Computed values

Crystal	experiment	Method	Average volume per atom [Å^3/atom]
rock-salt ScN	volume 11.46 Å³/atom (diffraction)	optB88-vdW	11